Simulation summary

Sn$_2$GeSe$_6$, 2D sheet | r²SCAN+SOC | CBM depth below vacuum: 5.48 eV
C$_6$H$_{14}$Cl$_2$N$_2$O$_2$Zn (P$\bar{1}$) | rVV10 | average volume per atom: 10.4 Å3/atom [experiment: volume = 11.14 Å³/atom (150 K, diffraction)]
MnFe$_8$Pd$_2$Ni (Pmm2) | PET-OMat-S (machine-learned potential) | bulk elastic modulus: 124 GPa
RbGaAsH (P6$_3$mc) | HSE | elastic stiffness coefficient c$_{33}$: 50.05 GPa | elastic stiffness coefficient c$_{44}$: 22.00 GPa | isotropic Poisson ratio (VRH): 0.221 | polycrystalline longitudinal sound velocity: 4.026 km s⁻¹ | aggregate shear-wave velocity V$_S$: 2.409 km s⁻¹ | elastic Debye temperature θ$_D$: 278.2 K
Sc$_5$Rh$_4$Cu (P4/mmm), on the lattice of Sc5Co4Cu | r²SCAN | density of states within about 0.2 eV of the Fermi energy: 0.379 states/eV per atom
NbAu2 (Fd-3m) | r²SCAN | calculated energy gap: 0.00 eV
C$_4$H$_9$Cl$_2$F$_3$O$_3$PSSb (P2$_1$/c) | MS-PBEl | calculated energy gap: 4.44 eV
Nb$_2$Mn$_3$Pd (P6$_3$/mmc) | r²SCAN-L | calculated energy gap: 0.00 eV
PbSi5 (Fmm2) | r²SCAN | formation energy per atom: 0.28 eV/atom
ScIr$_2$Cd (Fm$\bar{3}$m) | mBEEF | density of states within about 0.2 eV of the Fermi energy: 0.505 states/eV per atom | average electron speed at the Fermi level: 6.356 10⁵ m/s
TiMo$_2$Ru$_3$ (P$\bar{6}$m2) | r²SCAN | density of states within about 0.2 eV of the Fermi energy: 1.143 states/eV per atom
VW$_4$Ge$_3$ (I4/mcm) | r²SCAN | lattice constant a: 9.825 angstrom | unit cell dimension c: 4.891 angstrom | density ρ: 14.13 g/cm3 | average nearest-neighbor distance: 2.549 angstrom | d$_{min}$(V–first shell): 2.445 angstrom | maximum first-shell bond length around vanadium: 2.572 angstrom